compound  symmetry  functional  result  measured
Ba3(PO4)2  R-3m  HSE  theoretical minimum direct energy gap 7.03 eV; theoretical band gap with SOC 6.98 eV  -
calcium orthoplumbate  #55  HSE  theoretical minimum direct energy gap 3.02 eV; theoretical band gap with SOC 2.76 eV  optical gap = 2.94 eV (from a Tauc plot, at an unstated temperature, by diffuse reflectance, on a powder)
Ag2CdGeS4  I-4  HSE  theoretical minimum direct energy gap 1.97 eV  Ag2CdGeS4 (orthorhombic, Pna2_1, Pna21): band gap = 2.32 eV
potassium aluminium molybdate  #164  HSE  theoretical minimum direct energy gap 5.40 eV  -
KZn2(BO3)Cl2  #155  HSE  theoretical minimum direct energy gap 5.93 eV; calculated density 2.61 g/cc; energy relative to competing phases -33 meV/atom  -
β-CdP2  P43212  HSE  theoretical minimum direct energy gap 2.31 eV; calculated density 4.12 g/cc; energy relative to competing phases -58 meV/atom  band gap = 2.02 eV (single crystal, 293 K); CdP2 (α, Pna21): density = 4.18 g/cm³ (single crystal, X-ray)
BaAgSF  #129  HSEsol  theoretical minimum direct energy gap 2.50 eV; theoretical band gap with SOC 2.49 eV; calculated density 6.05 g/cc; energy relative to competing phases -35 meV/atom  -
PbGa2Te2Se2  Cccm  HSEsol  theoretical minimum direct energy gap 1.92 eV; calculated density 6.34 g/cc; energy relative to competing phases 28 meV/atom  -
AgMgGaSe3  #8  r2SCAN+rVV10  theoretical minimum direct energy gap 0.81 eV  -
Cu2ZnSnSe3S  #1  HSEsol  theoretical minimum direct energy gap 1.00 eV; calculated density 5.53 g/cc; energy relative to competing phases 3 meV/atom  Cu2ZnSn(S0.25Se0.75)4 (alloy, kesterite, I-4): optical gap = 1.1 eV (film, solar cell absorber, S/(S+Se) ratio by EDS, external quantum efficiency)
Zn7Mo6O24  #2  r2SCANh  theoretical minimum direct energy gap 1.44 eV; theoretical band gap with SOC 1.37 eV; calculated density 4.64 g/cc; energy relative to competing phases 65 meV/atom  -
GaAl2P3  #9  B3LYP  theoretical minimum direct energy gap 3.30 eV; theoretical band gap with SOC 2.95 eV; calculated density 2.85 g/cc; energy relative to competing phases 3 meV/atom  -